Simulation summary

compound & symmetry & system & functional & volume per atom [Å3/atom] & lab value \\
\hline
CaC2-I & I4/mmm & +1.5% uniaxial strain along [110] & PET-OMat-S (machine-learned potential) & 16.3 & unstrained CaC2 (P-1): volume 16.32 Å³/atom (diffraction) \\
B1 FLi & - & - & LDA & 7.7 & volume 8.17 Å³/atom (diffraction) \\